Calculated properties

Zn2SnSiAs4 in I-42m (at 1.5 GPa) was studied in HSE06 hybrid DFT, where its calculated lowest direct band-gap energy E<sub>dir</sub> equals 0.835 eV.
Measurements on unstrained CaO (Fm-3m) find a volume of 13.92 Å³/atom (298 K, diffraction). CaO in P6<sub>3</sub>/mmc (+1.5% biaxial strain in the (0001) plane) was studied in r2SCAN+D4, where its cell volume per atom equals 14.0 A^3/atom.
LuTaSe<sub>4</sub> in P2/c was studied in rev-vdW-DF2, where its directionally averaged hole effective mass (harmonic mean) equals 0.285 mₑ.
Sr<sub>3</sub>SSe<sub>2</sub> in Immm was studied in r2SCAN meta-GGA, where its a-axis lattice constant equals 4.378 angstrom, its lattice parameter b equals 6.203 angstrom, its lattice parameter c equals 13.15 angstrom, its theoretical density equals 4.212 g/cc, its ⟨d<sub>NN</sub>⟩ equals 3.074 angstrom and its mean interatomic distance between strontium and its 6 nearest neighbouring atoms equals 3.099 angstrom.